{"compound": "Cu5S2Se2Te", "space_group": "No. 160", "method": "PET-OMat-S (machine-learned potential)", "volume per atom [Å³/atom]": 20.2}
{"compound": "PbSrHfTiO6", "space_group": "F-43m", "method": "PBEsol", "volume per atom [Å³/atom]": 12.9}
{"compound": "RbBr", "space_group": "Pm-3m", "expt.": "RbBr (Fm-3m): volume 40.65 Å³/atom (diffraction)", "method": "PBEsol", "volume per atom [Å³/atom]": 33.9}
{"compound": "TaCs2Cl6", "space_group": "No. 225", "expt.": "volume 30.10 Å³/atom (200 K, diffraction)", "method": "PBEsol", "volume per atom [Å³/atom]": 29.6}
{"compound": "Hf3CeSi4", "space_group": "No. 6", "system": "-1% [100] uniaxial strain", "method": "r2SCAN", "volume per atom [Å³/atom]": 18.3}
{"compound": "BiSb6", "space_group": "No. 12", "method": "LDA", "volume per atom [Å³/atom]": 29.0}
{"compound": "CdI2-type MgBr2", "space_group": "P-3m1", "method": "PBE+D3(BJ)", "volume per atom [Å³/atom]": 26.4}
{"compound": "SnInAg6", "space_group": "No. 123", "system": "(001) plane strained biaxially by +3%", "method": "PET-OMat-S (machine-learned potential)", "volume per atom [Å³/atom]": 19.3}
{"compound": "WGeSiO6", "space_group": "No. 3", "method": "PBE", "volume per atom [Å³/atom]": 18.9}
{"compound": "FeRbCl3", "space_group": "No. 194", "method": "MACE-MPA-0 (machine-learned potential)", "volume per atom [Å³/atom]": 26.4}
{"compound": "SnSi2CGe2", "space_group": "No. 44", "system": "(010) plane strained biaxially by +2.4%", "method": "PBE", "volume per atom [Å³/atom]": 20.3}
{"compound": "Ta2O5", "space_group": "No. 65", "expt.": "Ta2O5 (Pmmm): volume 12.73 Å³/atom (diffraction)", "method": "PET-OMAD-S (machine-learned potential)", "volume per atom [Å³/atom]": 13.8}
{"compound": "GaN", "system": "(0001) plane strained biaxially by +2.4%", "expt.": "unstrained GaN (P63mc): volume 11.52 Å³/atom (diffraction)", "method": "SevenNet-0 (machine-learned potential)", "volume per atom [Å³/atom]": 12.1}
{"compound": "rutile NiF2", "space_group": "No. 136", "system": "(001) plane strained biaxially by -1.6%", "expt.": "unstrained NiF2 (P42/mnm): volume 11.11 Å³/atom (diffraction)", "method": "PBEsol", "volume per atom [Å³/atom]": 10.7}
{"compound": "PdFe2Ru", "space_group": "No. 123", "method": "PBEsol", "remark": "not the ground state", "volume per atom [Å³/atom]": 13.0}
{"compound": "RhAl", "space_group": "R-3m", "method": "PBE", "volume per atom [Å³/atom]": 14.3}
{"compound": "Ga6Fe6Nd", "space_group": "No. 71", "method": "PBE", "volume per atom [Å³/atom]": 14.5}
{"compound": "AlInPAs", "space_group": "No. 160", "method": "PBEsol+D3(BJ)", "volume per atom [Å³/atom]": 23.4}
{"compound": "CuW2", "space_group": "No. 225", "method": "EAM (force field)", "volume per atom [Å³/atom]": 17.2}
{"compound": "Y4LaMg5", "space_group": "No. 123", "system": "-0.5% [100] uniaxial strain", "method": "PET-OMAD-S (machine-learned potential)", "volume per atom [Å³/atom]": 27.2}
{"compound": "Be4TeO7", "space_group": "No. 216", "system": "external pressure of 3 GPa", "expt.": "Be4TeO7 (F-43m) at ambient pressure: volume 9.06 Å³/atom (diffraction)", "method": "PBEsol", "volume per atom [Å³/atom]": 9.0}
{"compound": "NiFe", "space_group": "C2/m", "expt.": "NiFe (P4/mmm): volume 11.49 Å³/atom (diffraction)", "method": "PBE", "volume per atom [Å³/atom]": 11.4}
{"compound": "AlPtW6", "space_group": "No. 115", "method": "PET-OMat-S (machine-learned potential)", "volume per atom [Å³/atom]": 15.9}
{"compound": "NiPtGe2", "space_group": "No. 14", "system": "-1.2% [001] uniaxial strain", "method": "PBEsol", "volume per atom [Å³/atom]": 14.6}
{"compound": "Cu2Se", "space_group": "No. 224", "expt.": "Cu2Se (F-43m): volume 16.60 Å³/atom (diffraction)", "method": "r2SCAN", "volume per atom [Å³/atom]": 23.1}
{"compound": "pyrochlore Cd2Sb2O7", "method": "PBE", "volume per atom [Å³/atom]": 13.0}
{"compound": "Sb2Se3", "space_group": "No. 12", "expt.": "Sb2Se3 (Pnma): volume 27.09 Å³/atom (diffraction)", "method": "SevenNet-l3i5+D3(BJ) (machine-learned potential)", "volume per atom [Å³/atom]": 26.0}
{"compound": "Cu7InO4", "space_group": "No. 12", "system": "(001) plane strained biaxially by +1.5%", "method": "r2SCAN", "volume per atom [Å³/atom]": 14.2}
{"compound": "Al3SbAs2", "space_group": "No. 156", "system": "(0001) plane strained biaxially by -4.5%", "method": "LDA", "volume per atom [Å³/atom]": 22.7}
{"compound": "Ba2SnPbO6", "space_group": "Fm-3m", "system": "-0.8% biaxial strain in the (110) plane", "method": "CHGNet 0.3.0 (machine-learned potential)", "volume per atom [Å³/atom]": 15.6}
{"compound": "Nb2O5", "space_group": "No. 139", "expt.": "Nb2O5 (C2/c): volume 11.91 Å³/atom (diffraction)", "method": "PBEsol", "volume per atom [Å³/atom]": 18.7}
{"compound": "TiHf3O8", "space_group": "No. 25", "method": "PBE", "volume per atom [Å³/atom]": 11.2}